compound & symmetry & case & experimental value & method & remark & result \\
\hline
CoNiGe2 (cobalt nickel germanide) & Pmc2_1, orthorhombic & -1.5% (100) biaxial strain & - & PBE & - & longest Co–neighbour distance in the first coordination sphere 2.887 angstrom; lattice strain perpendicular to the (100) planes 2.182 % \\
ordered In1.5Ga0.5O3 & R3, rhombohedral & shear strain of +3.38% between the [0001] and [11-20] directions & - & PET-MAD-S 1.6+D3(BJ) (machine-learned potential) & - & strain-induced change in total energy 3.010 meV/atom; stress in shear 2.438 GPa \\
Al2AsSb & P-4m2 & - & - & HSE06 & - & calculated band-gap energy 1.44 eV \\
HfO2 & P42/nmc & at 5 GPa & - & PBE & - & volume change -2.627 % \\
Zr2SnCGe2 & I-4m2, tetragonal & - & - & PBEsol & doubtful & DOS near E_F (about ±0.2 eV) 0.428 states/eV per atom \\
WReS4 (tungsten rhenium sulfide) & P-3m1, trigonal & external pressure of 6 GPa & - & LDA & - & calculated band-gap energy 0.00 eV \\
TaReMo2P4 (tantalum rhenium molybdenum phosphide) & Pmm2, orthorhombic & +1% (001) biaxial strain & - & PET-MAD-S 1.6 (machine-learned potential) & - & strain-induced change in total energy 3.606 meV/atom; mean in-plane stress (negative in compression) 3.920 GPa \\
AuCuSnBi & P3m1 & - & - & PBEsol & - & atomic volume 21.8 Å^3/atom \\
ZrGeSi2O8 & C2/m, monoclinic & external pressure of 6 GPa & - & PBEsol & - & CBM effective mass 0.92 m0 \\
PbCaTi2O6 & I-42m & - & - & PBE & doubtful: it includes the strain energy of another functional's geometry & formation energy from the elements -2.66 eV/atom \\
IrNi3Si2 (iridium nickel silicide) & P-3m1, trigonal & - & - & PBE & - & density 10.06 g/cc; ⟨d_NN⟩ 2.381 angstrom; lattice parameter along the a axis 3.947 angstrom; unit-cell edge length c 5.191 angstrom; mean Ir-site bond distance (CN = 14) 2.647 angstrom \\
Al2PSb & R3m & Pm order with 50% unlike pairs & - & r2SCAN & doubtful: it includes the strain energy of another functional's geometry & total-energy difference E − E(ordered R3m) -0.006 meV/atom \\
Pb2Pd intermetallic & I4/mmm, tetragonal & - & - & vdW-DF-C09 & doubtful: differences from other cells or methods may come from unequal k-meshes, smearings or other settings; without LO-TO splitting & maximum zone-center phonon frequency (no LO-TO splitting) 109 cm^-1 \\
NiCoGeSi & Pmm2, orthorhombic & -1% (100) biaxial strain & - & PBEsol & - & atomic volume 11.7 Å^3/atom \\
CdSn5S6 (cadmium tin sulfide) & Pm, monoclinic & +1.5% biaxial (010) strain at constant perpendicular cell length & - & rVV10 & - & CBM effective mass 0.31 m0 \\
Sn2CGe & P-4m2, tetragonal & - & - & PET-OMAD-S (machine-learned potential) & - & incompressibility 79 GPa \\
BiSbSe2Te & - & atomically thin sheet & - & PBEsol & - & CBM depth below vacuum 4.76 eV \\
TiNbGe2Si2 & F222 & +1% uniaxial strain along [010] & - & PBEsol & - & atomic volume 15.0 Å^3/atom \\
Cs2NaCuO2 (cesium sodium copper oxide) & C2/m, monoclinic & - & - & MACE-MPA-0 (machine-learned potential) & without LO-TO splitting & maximum zone-center phonon frequency (no LO-TO splitting) 608 cm^-1 \\
LaFeGe & P-62m & - & - & SevenNet-0 (machine-learned potential) & - & incompressibility 56 GPa \\
Gd2SeP & R-3m, rhombohedral & - & - & PBEsol & - & density 7.573 g/cc; ⟨d_NN⟩ 2.824 angstrom; lattice parameter along the a axis 4.019 angstrom; unit-cell edge length c 19.96 angstrom; mean P-site bond distance (CN = 6) 2.792 angstrom \\
Li2CuSn intermetallic & F-43m, cubic & - & - & PBEsol & without LO-TO splitting & maximum zone-center phonon frequency (no LO-TO splitting) 394 cm^-1 \\
Ge2Sb2S5 & Cm, monoclinic & - & - & LDA & doubtful: it includes the strain energy of another functional's geometry & formation energy from the elements -0.29 eV/atom \\
wurtzite magnesia & - & - & MgO (Fm-3m): Debye temperature 946 K (limit as T approaches 0 K); MgO (cubic, Fm-3m): Poisson's ratio 0.18; MgO (periclase, Fm-3m): longitudinal speed of sound 9.7 km/s (298 K, isotropic aggregate (VRH)), transverse speed of sound 5.997 km/s (polycrystal, 298 K, ultrasonic interferometry) & rigid-ion Morse (force field) & - & c44 40.75 GPa; polycrystalline Poisson's ratio ν (Hill average) 0.387; longitudinal sound velocity v_l (polycrystalline) 7.415 km s⁻¹; transverse wave speed c_T in a polycrystalline solid 3.179 km s⁻¹; Debye temperature Θ_D from the average sound velocity 466.4 K \\
ordered Ta0.6Nb0.4N & Amm2, orthorhombic & - & - & r2SCAN & - & DOS near E_F (about ±0.2 eV) 0.036 states/eV per atom \\
ReMoS3Se & - & atomically thin sheet, biaxial in-plane strain ε = -1% & - & MACE-MPA-0 (machine-learned potential) & - & strain-induced change in total energy 3.792 meV/atom; mean in-plane stress (σ_xx + σ_yy)/2 (negative in compression) -2.009 N/m \\
HfZrGe2O8 & P-4m2 & - & - & MACE-MPA-0 (machine-learned potential) & without LO-TO splitting & maximum zone-center phonon frequency (no LO-TO splitting) 700 cm^-1 \\
CSi3O8 & Cmmm, orthorhombic & - & - & r2SCAN & doubtful: it includes the strain energy of another functional's geometry & formation energy from the elements -1.93 eV/atom \\
Ti3MoSi8 (titanium molybdenum silicide) & P2/m, monoclinic & - & - & optB86b-vdW & - & calculated band-gap energy 0.00 eV \\
SnSi2O6 & C222, orthorhombic & external pressure of 4 GPa & - & PBE & - & atomic volume 15.9 Å^3/atom \\
PbGe9 (lead germanide) & Imm2, orthorhombic & - & - & GFN1-xTB (tight binding) & - & DOS near E_F (about ±0.2 eV) 0.046 states/eV per atom \\
dhcp Pd & P63/mmc & - & Pd (Fm-3m): volume 14.71 Å³/atom (diffraction) & PBE & - & atomic volume 15.3 Å^3/atom \\